1. Mn$_{3}$MgAs$_{2}$ (P$\bar{6}$2m): r2SCAN volume 16.3 Å³ per atom
2. VTa$_{4}$B$_{4}$ (C2/m): PBE volume 11.7 Å³ per atom
3. Pa2Ru3Os3B4 (P6/mmm): r2SCAN volume 13.2 Å³ per atom
4. TiCrNaO$_{4}$ (P2$_{1}$/m): r2SCAN+rVV10 volume 11.8 Å³ per atom
5. PdCs$_{2}$Se$_{4}$ (C2/m): r2SCAN+rVV10 volume 32.8 Å³ per atom
6. Ir$_{4}$OsZr (P4/mmm): r2SCAN volume 15.0 Å³ per atom
7. Ni$_{2}$Mg$_{7}$Ca$_{8}$ (I4/mmm): r2SCAN volume 28.9 Å³ per atom
8. Ac$_{7}$K$_{4}$Cl$_{25}$ (P2$_{1}$/m): r2SCAN volume 28.7 Å³ per atom
9. C$_{2}$H$_{3}$O$_{2}$Cl (P2$_{1}$): r2SCAN+D4 volume 13.1 Å³ per atom
10. BiKO$_{2}$ (C2/c): r2SCAN+rVV10 volume 18.4 Å³ per atom [measured: volume 18.92 Å³/atom (diffraction)]
11. SnNiO$_{3}$ (R$\bar{3}$): r2SCAN+U volume 11.2 Å³ per atom
12. Bi$_{2}$MnSr$_{3}$O (P4/nmm): r2SCAN volume 29.6 Å³ per atom